| compound | symmetry | system | functional | result | lab value |
|---|---|---|---|---|---|
| RbNaAgSb | P21/m | temperature: 300 | Boltzmann equation in PET-MAD, on a structure that the potential relaxed and DFT didn't | direction-averaged lattice thermal conductivity at 300 K from the phonon BTE with a machine-learning interatomic potential 0.65 W m⁻¹ K⁻¹; lattice thermal conductivity along the most conductive direction at 300 K from the Boltzmann transport equation with a machine-learned potential 0.73 W m⁻¹ K⁻¹; lattice thermal conductivity along the least conductive direction at 300 K (BTE, machine-learned potential) 0.54 W m⁻¹ K⁻¹; MLIP-based Boltzmann-transport lattice thermal conductivity anisotropy (highest/lowest direction) at 300 K 1.33; orientation-averaged phonon thermal conductivity at 300 K excluding phonon-isotope scattering (BTE with MLIP force constants) 0.65 W m⁻¹ K⁻¹; average phonon broadening relative to mode frequency at 300 K from the BTE with a machine-learning force field 5.3 % | - |
| RbCaBi | P4/nmm | temperature: 300 | Boltzmann equation in PET-MAD, on a structure that the potential relaxed and DFT didn't | direction-averaged lattice thermal conductivity at 300 K from the phonon BTE with a machine-learning interatomic potential 1.83 W m⁻¹ K⁻¹; lattice thermal conductivity along the most conductive direction at 300 K from the Boltzmann transport equation with a machine-learned potential 2.28 W m⁻¹ K⁻¹; lattice thermal conductivity along the least conductive direction at 300 K (BTE, machine-learned potential) 0.94 W m⁻¹ K⁻¹; MLIP-based Boltzmann-transport lattice thermal conductivity anisotropy (highest/lowest direction) at 300 K 2.42; orientation-averaged phonon thermal conductivity at 300 K excluding phonon-isotope scattering (BTE with MLIP force constants) 1.85 W m⁻¹ K⁻¹; average phonon broadening relative to mode frequency at 300 K from the BTE with a machine-learning force field 2.0 % | - |
| BiInO₄ | Cmmm, No. 65 | temperature: 300 | Boltzmann equation in PET-MAD, on a structure that the potential relaxed and DFT didn't | direction-averaged lattice thermal conductivity at 300 K from the phonon BTE with a machine-learning interatomic potential 18.68 W m⁻¹ K⁻¹; lattice thermal conductivity along the most conductive direction at 300 K from the Boltzmann transport equation with a machine-learned potential 26.09 W m⁻¹ K⁻¹; lattice thermal conductivity along the least conductive direction at 300 K (BTE, machine-learned potential) 11.68 W m⁻¹ K⁻¹; MLIP-based Boltzmann-transport lattice thermal conductivity anisotropy (highest/lowest direction) at 300 K 2.23; orientation-averaged phonon thermal conductivity at 300 K excluding phonon-isotope scattering (BTE with MLIP force constants) 18.70 W m⁻¹ K⁻¹; average phonon broadening relative to mode frequency at 300 K from the BTE with a machine-learning force field 1.2 % | - |
| Rb₂SrHgSb₂ | Pmc2₁, No. 26 | temperature: 300 | Boltzmann equation in PET-OMAD, on a structure that the potential relaxed and DFT didn't | direction-averaged lattice thermal conductivity at 300 K from the phonon BTE with a machine-learning interatomic potential 0.44 W m⁻¹ K⁻¹; lattice thermal conductivity along the most conductive direction at 300 K from the Boltzmann transport equation with a machine-learned potential 0.54 W m⁻¹ K⁻¹; lattice thermal conductivity along the least conductive direction at 300 K (BTE, machine-learned potential) 0.32 W m⁻¹ K⁻¹; MLIP-based Boltzmann-transport lattice thermal conductivity anisotropy (highest/lowest direction) at 300 K 1.69; orientation-averaged phonon thermal conductivity at 300 K excluding phonon-isotope scattering (BTE with MLIP force constants) 0.44 W m⁻¹ K⁻¹; average phonon broadening relative to mode frequency at 300 K from the BTE with a machine-learning force field 5.6 % | - |
| K3AgGe4 | Pmmn | temperature: 300 | Boltzmann equation in PET-MAD, on a structure that the potential relaxed and DFT didn't | direction-averaged lattice thermal conductivity at 300 K from the phonon BTE with a machine-learning interatomic potential 0.76 W m⁻¹ K⁻¹; lattice thermal conductivity along the most conductive direction at 300 K from the Boltzmann transport equation with a machine-learned potential 1.03 W m⁻¹ K⁻¹; lattice thermal conductivity along the least conductive direction at 300 K (BTE, machine-learned potential) 0.62 W m⁻¹ K⁻¹; MLIP-based Boltzmann-transport lattice thermal conductivity anisotropy (highest/lowest direction) at 300 K 1.65; orientation-averaged phonon thermal conductivity at 300 K excluding phonon-isotope scattering (BTE with MLIP force constants) 0.76 W m⁻¹ K⁻¹; average phonon broadening relative to mode frequency at 300 K from the BTE with a machine-learning force field 4.6 % | - |
| Na3AuTe2 | R-3c | temperature: 300 | Boltzmann equation in PET-MAD, on a structure that the potential relaxed and DFT didn't | direction-averaged lattice thermal conductivity at 300 K from the phonon BTE with a machine-learning interatomic potential 1.04 W m⁻¹ K⁻¹; lattice thermal conductivity along the most conductive direction at 300 K from the Boltzmann transport equation with a machine-learned potential 1.56 W m⁻¹ K⁻¹; lattice thermal conductivity along the least conductive direction at 300 K (BTE, machine-learned potential) 0.79 W m⁻¹ K⁻¹; MLIP-based Boltzmann-transport lattice thermal conductivity anisotropy (highest/lowest direction) at 300 K 1.98; orientation-averaged phonon thermal conductivity at 300 K excluding phonon-isotope scattering (BTE with MLIP force constants) 1.05 W m⁻¹ K⁻¹; average phonon broadening relative to mode frequency at 300 K from the BTE with a machine-learning force field 5.3 % | - |
| MgAs₂O₆ | P-31m, No. 162 | temperature: 300 | Boltzmann equation in PET-MAD, on a structure that the potential relaxed and DFT didn't | direction-averaged lattice thermal conductivity at 300 K from the phonon BTE with a machine-learning interatomic potential 18.45 W m⁻¹ K⁻¹; lattice thermal conductivity along the most conductive direction at 300 K from the Boltzmann transport equation with a machine-learned potential 23.19 W m⁻¹ K⁻¹; lattice thermal conductivity along the least conductive direction at 300 K (BTE, machine-learned potential) 8.96 W m⁻¹ K⁻¹; MLIP-based Boltzmann-transport lattice thermal conductivity anisotropy (highest/lowest direction) at 300 K 2.59; orientation-averaged phonon thermal conductivity at 300 K excluding phonon-isotope scattering (BTE with MLIP force constants) 18.64 W m⁻¹ K⁻¹; average phonon broadening relative to mode frequency at 300 K from the BTE with a machine-learning force field 0.9 % | - |
| BaGe(BO₃)₂ | R-3, No. 148 | temperature: 300 | Boltzmann equation in PET-MAD, on a structure that the potential relaxed and DFT didn't | direction-averaged lattice thermal conductivity at 300 K from the phonon BTE with a machine-learning interatomic potential 4.36 W m⁻¹ K⁻¹; lattice thermal conductivity along the most conductive direction at 300 K from the Boltzmann transport equation with a machine-learned potential 4.94 W m⁻¹ K⁻¹; lattice thermal conductivity along the least conductive direction at 300 K (BTE, machine-learned potential) 3.19 W m⁻¹ K⁻¹; MLIP-based Boltzmann-transport lattice thermal conductivity anisotropy (highest/lowest direction) at 300 K 1.55; orientation-averaged phonon thermal conductivity at 300 K excluding phonon-isotope scattering (BTE with MLIP force constants) 4.42 W m⁻¹ K⁻¹; average phonon broadening relative to mode frequency at 300 K from the BTE with a machine-learning force field 2.1 % | - |
| TiFeOsSi | P3m1, No. 156 | temperature: 300 | Boltzmann equation in PET-OMat (on a structure that the potential relaxed and DFT didn't) | direction-averaged lattice thermal conductivity at 300 K from the phonon BTE with a machine-learning interatomic potential 12.96 W m⁻¹ K⁻¹ | - |
| AcCdPO | P4/nmm, No. 129 | temperature: 300 | Boltzmann equation in PET-OMat (on a structure that the potential relaxed and DFT didn't) | direction-averaged lattice thermal conductivity at 300 K from the phonon BTE with a machine-learning interatomic potential 5.10 W m⁻¹ K⁻¹; lattice thermal conductivity along the most conductive direction at 300 K from the Boltzmann transport equation with a machine-learned potential 6.80 W m⁻¹ K⁻¹; lattice thermal conductivity along the least conductive direction at 300 K (BTE, machine-learned potential) 1.80 W m⁻¹ K⁻¹; MLIP-based Boltzmann-transport lattice thermal conductivity anisotropy (highest/lowest direction) at 300 K 3.80; orientation-averaged phonon thermal conductivity at 300 K excluding phonon-isotope scattering (BTE with MLIP force constants) 5.20 W m⁻¹ K⁻¹; average phonon broadening relative to mode frequency at 300 K from the BTE with a machine-learning force field 2.2 % | - |
| Cs₂TaSbO₂ | Cmc2₁, No. 36 | temperature: 300 | Boltzmann equation in PET-MAD, on a structure that the potential relaxed and DFT didn't | direction-averaged lattice thermal conductivity at 300 K from the phonon BTE with a machine-learning interatomic potential 0.55 W m⁻¹ K⁻¹; lattice thermal conductivity along the most conductive direction at 300 K from the Boltzmann transport equation with a machine-learned potential 0.57 W m⁻¹ K⁻¹; lattice thermal conductivity along the least conductive direction at 300 K (BTE, machine-learned potential) 0.50 W m⁻¹ K⁻¹; MLIP-based Boltzmann-transport lattice thermal conductivity anisotropy (highest/lowest direction) at 300 K 1.14; orientation-averaged phonon thermal conductivity at 300 K excluding phonon-isotope scattering (BTE with MLIP force constants) 0.55 W m⁻¹ K⁻¹; average phonon broadening relative to mode frequency at 300 K from the BTE with a machine-learning force field 4.8 % | - |
| ThOsTe3 | Cmcm | temperature: 300 | Boltzmann equation in PET-MAD, on a structure that the potential relaxed and DFT didn't | direction-averaged lattice thermal conductivity at 300 K from the phonon BTE with a machine-learning interatomic potential 2.76 W m⁻¹ K⁻¹; lattice thermal conductivity along the most conductive direction at 300 K from the Boltzmann transport equation with a machine-learned potential 3.59 W m⁻¹ K⁻¹; lattice thermal conductivity along the least conductive direction at 300 K (BTE, machine-learned potential) 2.12 W m⁻¹ K⁻¹; MLIP-based Boltzmann-transport lattice thermal conductivity anisotropy (highest/lowest direction) at 300 K 1.69; orientation-averaged phonon thermal conductivity at 300 K excluding phonon-isotope scattering (BTE with MLIP force constants) 2.79 W m⁻¹ K⁻¹; average phonon broadening relative to mode frequency at 300 K from the BTE with a machine-learning force field 1.2 % | - |
| BaIn₂O₄ | P2₁/m, No. 11 | temperature: 300 | Boltzmann equation in PET-MAD, on a structure that the potential relaxed and DFT didn't | direction-averaged lattice thermal conductivity at 300 K from the phonon BTE with a machine-learning interatomic potential 6.14 W m⁻¹ K⁻¹; lattice thermal conductivity along the most conductive direction at 300 K from the Boltzmann transport equation with a machine-learned potential 6.76 W m⁻¹ K⁻¹; lattice thermal conductivity along the least conductive direction at 300 K (BTE, machine-learned potential) 5.66 W m⁻¹ K⁻¹; MLIP-based Boltzmann-transport lattice thermal conductivity anisotropy (highest/lowest direction) at 300 K 1.19; orientation-averaged phonon thermal conductivity at 300 K excluding phonon-isotope scattering (BTE with MLIP force constants) 6.16 W m⁻¹ K⁻¹; average phonon broadening relative to mode frequency at 300 K from the BTE with a machine-learning force field 2.2 % | - |
| Ba2(CN2)Br2 | C2/m | temperature: 300 | Boltzmann equation in PET-OMAD, on a structure that the potential relaxed and DFT didn't | direction-averaged lattice thermal conductivity at 300 K from the phonon BTE with a machine-learning interatomic potential 1.87 W m⁻¹ K⁻¹; lattice thermal conductivity along the most conductive direction at 300 K from the Boltzmann transport equation with a machine-learned potential 2.22 W m⁻¹ K⁻¹; lattice thermal conductivity along the least conductive direction at 300 K (BTE, machine-learned potential) 1.55 W m⁻¹ K⁻¹; MLIP-based Boltzmann-transport lattice thermal conductivity anisotropy (highest/lowest direction) at 300 K 1.43; orientation-averaged phonon thermal conductivity at 300 K excluding phonon-isotope scattering (BTE with MLIP force constants) 1.88 W m⁻¹ K⁻¹; average phonon broadening relative to mode frequency at 300 K from the BTE with a machine-learning force field 3.5 % | - |
| Th2O3Te | P4/nmm | temperature: 300 | Boltzmann equation in PET-MAD (on a structure that the potential relaxed and DFT didn't) | direction-averaged lattice thermal conductivity at 300 K from the phonon BTE with a machine-learning interatomic potential 6.00 W m⁻¹ K⁻¹; lattice thermal conductivity along the most conductive direction at 300 K from the Boltzmann transport equation with a machine-learned potential 8.50 W m⁻¹ K⁻¹; lattice thermal conductivity along the least conductive direction at 300 K (BTE, machine-learned potential) 1.10 W m⁻¹ K⁻¹; MLIP-based Boltzmann-transport lattice thermal conductivity anisotropy (highest/lowest direction) at 300 K 7.48; orientation-averaged phonon thermal conductivity at 300 K excluding phonon-isotope scattering (BTE with MLIP force constants) 6.10 W m⁻¹ K⁻¹; average phonon broadening relative to mode frequency at 300 K from the BTE with a machine-learning force field 1.8 % | - |
| KNaZn₂Cl₆ | C2/c, No. 15 | temperature: 300 | Boltzmann equation in PET-MAD, on a structure that the potential relaxed and DFT didn't | direction-averaged lattice thermal conductivity at 300 K from the phonon BTE with a machine-learning interatomic potential 0.68 W m⁻¹ K⁻¹; lattice thermal conductivity along the most conductive direction at 300 K from the Boltzmann transport equation with a machine-learned potential 0.81 W m⁻¹ K⁻¹; lattice thermal conductivity along the least conductive direction at 300 K (BTE, machine-learned potential) 0.55 W m⁻¹ K⁻¹; MLIP-based Boltzmann-transport lattice thermal conductivity anisotropy (highest/lowest direction) at 300 K 1.48; orientation-averaged phonon thermal conductivity at 300 K excluding phonon-isotope scattering (BTE with MLIP force constants) 0.68 W m⁻¹ K⁻¹; average phonon broadening relative to mode frequency at 300 K from the BTE with a machine-learning force field 7.4 % | - |
| ZrIBr | P-6m2 | temperature: 300 | Boltzmann equation in PET-MAD, on a structure that the potential relaxed and DFT didn't | direction-averaged lattice thermal conductivity at 300 K from the phonon BTE with a machine-learning interatomic potential 9.47 W m⁻¹ K⁻¹; lattice thermal conductivity along the most conductive direction at 300 K from the Boltzmann transport equation with a machine-learned potential 14.10 W m⁻¹ K⁻¹; lattice thermal conductivity along the least conductive direction at 300 K (BTE, machine-learned potential) 0.19 W m⁻¹ K⁻¹; MLIP-based Boltzmann-transport lattice thermal conductivity anisotropy (highest/lowest direction) at 300 K 73.96; orientation-averaged phonon thermal conductivity at 300 K excluding phonon-isotope scattering (BTE with MLIP force constants) 9.62 W m⁻¹ K⁻¹; average phonon broadening relative to mode frequency at 300 K from the BTE with a machine-learning force field 1.1 % | - |
| CaZnPt₂O₆ | C2/m, No. 12 | temperature: 300 | Boltzmann equation in PET-MAD, on a structure that the potential relaxed and DFT didn't | direction-averaged lattice thermal conductivity at 300 K from the phonon BTE with a machine-learning interatomic potential 9.49 W m⁻¹ K⁻¹; lattice thermal conductivity along the most conductive direction at 300 K from the Boltzmann transport equation with a machine-learned potential 13.74 W m⁻¹ K⁻¹; lattice thermal conductivity along the least conductive direction at 300 K (BTE, machine-learned potential) 3.12 W m⁻¹ K⁻¹; MLIP-based Boltzmann-transport lattice thermal conductivity anisotropy (highest/lowest direction) at 300 K 4.40; orientation-averaged phonon thermal conductivity at 300 K excluding phonon-isotope scattering (BTE with MLIP force constants) 9.58 W m⁻¹ K⁻¹; average phonon broadening relative to mode frequency at 300 K from the BTE with a machine-learning force field 2.0 % | - |
| NaCo₂AuO₄ | P-6m2, No. 187 | temperature: 300 | Boltzmann equation in PET-MAD, on a structure that the potential relaxed and DFT didn't | direction-averaged lattice thermal conductivity at 300 K from the phonon BTE with a machine-learning interatomic potential 38.11 W m⁻¹ K⁻¹; lattice thermal conductivity along the most conductive direction at 300 K from the Boltzmann transport equation with a machine-learned potential 54.25 W m⁻¹ K⁻¹; lattice thermal conductivity along the least conductive direction at 300 K (BTE, machine-learned potential) 5.85 W m⁻¹ K⁻¹; MLIP-based Boltzmann-transport lattice thermal conductivity anisotropy (highest/lowest direction) at 300 K 9.28; orientation-averaged phonon thermal conductivity at 300 K excluding phonon-isotope scattering (BTE with MLIP force constants) 38.15 W m⁻¹ K⁻¹; τ_4ph⁻¹/τ_tot⁻¹ for heat-carrying phonons at T = 300 K (machine-learned potential, Boltzmann equation) 6 % | - |
| RhAsS | Pca2₁, No. 29 | temperature: 300 | Boltzmann equation in PET-MAD, on a structure that the potential relaxed and DFT didn't | direction-averaged lattice thermal conductivity at 300 K from the phonon BTE with a machine-learning interatomic potential 32.31 W m⁻¹ K⁻¹; lattice thermal conductivity along the most conductive direction at 300 K from the Boltzmann transport equation with a machine-learned potential 35.07 W m⁻¹ K⁻¹; lattice thermal conductivity along the least conductive direction at 300 K (BTE, machine-learned potential) 29.45 W m⁻¹ K⁻¹; MLIP-based Boltzmann-transport lattice thermal conductivity anisotropy (highest/lowest direction) at 300 K 1.19; orientation-averaged phonon thermal conductivity at 300 K excluding phonon-isotope scattering (BTE with MLIP force constants) 32.39 W m⁻¹ K⁻¹; average phonon broadening relative to mode frequency at 300 K from the BTE with a machine-learning force field 0.3 % | - |
| CeLu2O4Cl2 | I4/mmm | temperature: 300 | Boltzmann equation in PET-OMat (on a structure that the potential relaxed and DFT didn't) | direction-averaged lattice thermal conductivity at 300 K from the phonon BTE with a machine-learning interatomic potential 3.00 W m⁻¹ K⁻¹; lattice thermal conductivity along the most conductive direction at 300 K from the Boltzmann transport equation with a machine-learned potential 4.20 W m⁻¹ K⁻¹; lattice thermal conductivity along the least conductive direction at 300 K (BTE, machine-learned potential) 0.60 W m⁻¹ K⁻¹; MLIP-based Boltzmann-transport lattice thermal conductivity anisotropy (highest/lowest direction) at 300 K 7.03; orientation-averaged phonon thermal conductivity at 300 K excluding phonon-isotope scattering (BTE with MLIP force constants) 3.00 W m⁻¹ K⁻¹; average phonon broadening relative to mode frequency at 300 K from the BTE with a machine-learning force field 5.6 % | - |
| half-Heusler YNiBi | F-43m | temperature: 300 | Boltzmann equation in PET-MAD (on a structure that the potential relaxed and DFT didn't) | direction-averaged lattice thermal conductivity at 300 K from the phonon BTE with a machine-learning interatomic potential 6.60 W m⁻¹ K⁻¹; lattice thermal conductivity along the most conductive direction at 300 K from the Boltzmann transport equation with a machine-learned potential 6.60 W m⁻¹ K⁻¹; lattice thermal conductivity along the least conductive direction at 300 K (BTE, machine-learned potential) 6.60 W m⁻¹ K⁻¹; MLIP-based Boltzmann-transport lattice thermal conductivity anisotropy (highest/lowest direction) at 300 K 1.00; orientation-averaged phonon thermal conductivity at 300 K excluding phonon-isotope scattering (BTE with MLIP force constants) 6.60 W m⁻¹ K⁻¹; average phonon broadening relative to mode frequency at 300 K from the BTE with a machine-learning force field 0.8 % | - |
| CuZnGa₂PS₃ | Pmn2₁, No. 31 | temperature: 300 | Boltzmann equation in PET-MAD, on a structure that the potential relaxed and DFT didn't | direction-averaged lattice thermal conductivity at 300 K from the phonon BTE with a machine-learning interatomic potential 10.91 W m⁻¹ K⁻¹; lattice thermal conductivity along the most conductive direction at 300 K from the Boltzmann transport equation with a machine-learned potential 11.45 W m⁻¹ K⁻¹; lattice thermal conductivity along the least conductive direction at 300 K (BTE, machine-learned potential) 10.28 W m⁻¹ K⁻¹; MLIP-based Boltzmann-transport lattice thermal conductivity anisotropy (highest/lowest direction) at 300 K 1.11; orientation-averaged phonon thermal conductivity at 300 K excluding phonon-isotope scattering (BTE with MLIP force constants) 11.01 W m⁻¹ K⁻¹; average phonon broadening relative to mode frequency at 300 K from the BTE with a machine-learning force field 2.5 % | - |
| SrB₂O₄ | C2/c, No. 15 | temperature: 300 | Boltzmann equation in PET-MAD, on a structure that the potential relaxed and DFT didn't | direction-averaged lattice thermal conductivity at 300 K from the phonon BTE with a machine-learning interatomic potential 4.30 W m⁻¹ K⁻¹; lattice thermal conductivity along the most conductive direction at 300 K from the Boltzmann transport equation with a machine-learned potential 8.78 W m⁻¹ K⁻¹; lattice thermal conductivity along the least conductive direction at 300 K (BTE, machine-learned potential) 1.52 W m⁻¹ K⁻¹; MLIP-based Boltzmann-transport lattice thermal conductivity anisotropy (highest/lowest direction) at 300 K 5.76; orientation-averaged phonon thermal conductivity at 300 K excluding phonon-isotope scattering (BTE with MLIP force constants) 4.45 W m⁻¹ K⁻¹; average phonon broadening relative to mode frequency at 300 K from the BTE with a machine-learning force field 5.8 % | - |
| BiGaO₄ | I4₁md, No. 109 | temperature: 300 | Boltzmann equation in PET-MAD, on a structure that the potential relaxed and DFT didn't | direction-averaged lattice thermal conductivity at 300 K from the phonon BTE with a machine-learning interatomic potential 10.35 W m⁻¹ K⁻¹; lattice thermal conductivity along the most conductive direction at 300 K from the Boltzmann transport equation with a machine-learned potential 13.18 W m⁻¹ K⁻¹; lattice thermal conductivity along the least conductive direction at 300 K (BTE, machine-learned potential) 8.93 W m⁻¹ K⁻¹; MLIP-based Boltzmann-transport lattice thermal conductivity anisotropy (highest/lowest direction) at 300 K 1.48; orientation-averaged phonon thermal conductivity at 300 K excluding phonon-isotope scattering (BTE with MLIP force constants) 10.38 W m⁻¹ K⁻¹; average phonon broadening relative to mode frequency at 300 K from the BTE with a machine-learning force field 1.7 % | - |
| Na₂TaNbS₄ | P-6m2, No. 187 | temperature: 300 | Boltzmann equation in PET-MAD, on a structure that the potential relaxed and DFT didn't | direction-averaged lattice thermal conductivity at 300 K from the phonon BTE with a machine-learning interatomic potential 10.88 W m⁻¹ K⁻¹; lattice thermal conductivity along the most conductive direction at 300 K from the Boltzmann transport equation with a machine-learned potential 15.12 W m⁻¹ K⁻¹; lattice thermal conductivity along the least conductive direction at 300 K (BTE, machine-learned potential) 2.39 W m⁻¹ K⁻¹; MLIP-based Boltzmann-transport lattice thermal conductivity anisotropy (highest/lowest direction) at 300 K 6.33; orientation-averaged phonon thermal conductivity at 300 K excluding phonon-isotope scattering (BTE with MLIP force constants) 10.92 W m⁻¹ K⁻¹; average phonon broadening relative to mode frequency at 300 K from the BTE with a machine-learning force field 1.1 % | - |
| CaI₂ | C2/c, No. 15 | temperature: 300 | Boltzmann equation in PET-MAD, on a structure that the potential relaxed and DFT didn't | direction-averaged lattice thermal conductivity at 300 K from the phonon BTE with a machine-learning interatomic potential 0.67 W m⁻¹ K⁻¹; lattice thermal conductivity along the most conductive direction at 300 K from the Boltzmann transport equation with a machine-learned potential 0.94 W m⁻¹ K⁻¹; lattice thermal conductivity along the least conductive direction at 300 K (BTE, machine-learned potential) 0.44 W m⁻¹ K⁻¹; MLIP-based Boltzmann-transport lattice thermal conductivity anisotropy (highest/lowest direction) at 300 K 2.16; orientation-averaged phonon thermal conductivity at 300 K excluding phonon-isotope scattering (BTE with MLIP force constants) 0.67 W m⁻¹ K⁻¹; average phonon broadening relative to mode frequency at 300 K from the BTE with a machine-learning force field 3.3 % | - |
| chalcopyrite CuGaTe2 | I-42d | temperature: 300 | Boltzmann equation in PET-OMAD (on a structure that the potential relaxed and DFT didn't) | direction-averaged lattice thermal conductivity at 300 K from the phonon BTE with a machine-learning interatomic potential 10.00 W m⁻¹ K⁻¹; lattice thermal conductivity along the most conductive direction at 300 K from the Boltzmann transport equation with a machine-learned potential 10.10 W m⁻¹ K⁻¹; lattice thermal conductivity along the least conductive direction at 300 K (BTE, machine-learned potential) 9.80 W m⁻¹ K⁻¹; MLIP-based Boltzmann-transport lattice thermal conductivity anisotropy (highest/lowest direction) at 300 K 1.04; orientation-averaged phonon thermal conductivity at 300 K excluding phonon-isotope scattering (BTE with MLIP force constants) 10.20 W m⁻¹ K⁻¹; average phonon broadening relative to mode frequency at 300 K from the BTE with a machine-learning force field 1.3 % | thermal conductivity = 7.4 W/(m K) (300 K) |
| Y₂Si₂O₇ | C2/m, No. 12 | temperature: 300 | Boltzmann equation in PET-MAD, on a structure that the potential relaxed and DFT didn't | direction-averaged lattice thermal conductivity at 300 K from the phonon BTE with a machine-learning interatomic potential 8.06 W m⁻¹ K⁻¹; lattice thermal conductivity along the most conductive direction at 300 K from the Boltzmann transport equation with a machine-learned potential 10.74 W m⁻¹ K⁻¹; lattice thermal conductivity along the least conductive direction at 300 K (BTE, machine-learned potential) 5.85 W m⁻¹ K⁻¹; MLIP-based Boltzmann-transport lattice thermal conductivity anisotropy (highest/lowest direction) at 300 K 1.84; orientation-averaged phonon thermal conductivity at 300 K excluding phonon-isotope scattering (BTE with MLIP force constants) 8.07 W m⁻¹ K⁻¹; average phonon broadening relative to mode frequency at 300 K from the BTE with a machine-learning force field 1.8 % | - |
| KPt₂Se₃ | R-3m, No. 166 | temperature: 300 | Boltzmann equation in PET-MAD, on a structure that the potential relaxed and DFT didn't | direction-averaged lattice thermal conductivity at 300 K from the phonon BTE with a machine-learning interatomic potential 2.25 W m⁻¹ K⁻¹; lattice thermal conductivity along the most conductive direction at 300 K from the Boltzmann transport equation with a machine-learned potential 3.12 W m⁻¹ K⁻¹; lattice thermal conductivity along the least conductive direction at 300 K (BTE, machine-learned potential) 0.50 W m⁻¹ K⁻¹; MLIP-based Boltzmann-transport lattice thermal conductivity anisotropy (highest/lowest direction) at 300 K 6.22; orientation-averaged phonon thermal conductivity at 300 K excluding phonon-isotope scattering (BTE with MLIP force constants) 2.29 W m⁻¹ K⁻¹; average phonon broadening relative to mode frequency at 300 K from the BTE with a machine-learning force field 1.6 % | - |
| KLaS₂ | P6₃/mmc, No. 194 | temperature: 300 | Boltzmann equation in PET-MAD, on a structure that the potential relaxed and DFT didn't | direction-averaged lattice thermal conductivity at 300 K from the phonon BTE with a machine-learning interatomic potential 3.51 W m⁻¹ K⁻¹; lattice thermal conductivity along the most conductive direction at 300 K from the Boltzmann transport equation with a machine-learned potential 4.40 W m⁻¹ K⁻¹; lattice thermal conductivity along the least conductive direction at 300 K (BTE, machine-learned potential) 1.71 W m⁻¹ K⁻¹; MLIP-based Boltzmann-transport lattice thermal conductivity anisotropy (highest/lowest direction) at 300 K 2.57; orientation-averaged phonon thermal conductivity at 300 K excluding phonon-isotope scattering (BTE with MLIP force constants) 3.52 W m⁻¹ K⁻¹; average phonon broadening relative to mode frequency at 300 K from the BTE with a machine-learning force field 2.1 % | - |
| K₂NaMg₃Sb₃ | P-6, No. 174 | temperature: 300 | Boltzmann equation in PET-MAD, on a structure that the potential relaxed and DFT didn't | direction-averaged lattice thermal conductivity at 300 K from the phonon BTE with a machine-learning interatomic potential 1.41 W m⁻¹ K⁻¹; lattice thermal conductivity along the most conductive direction at 300 K from the Boltzmann transport equation with a machine-learned potential 2.32 W m⁻¹ K⁻¹; lattice thermal conductivity along the least conductive direction at 300 K (BTE, machine-learned potential) 0.96 W m⁻¹ K⁻¹; MLIP-based Boltzmann-transport lattice thermal conductivity anisotropy (highest/lowest direction) at 300 K 2.42; orientation-averaged phonon thermal conductivity at 300 K excluding phonon-isotope scattering (BTE with MLIP force constants) 1.42 W m⁻¹ K⁻¹; average phonon broadening relative to mode frequency at 300 K from the BTE with a machine-learning force field 2.0 % | - |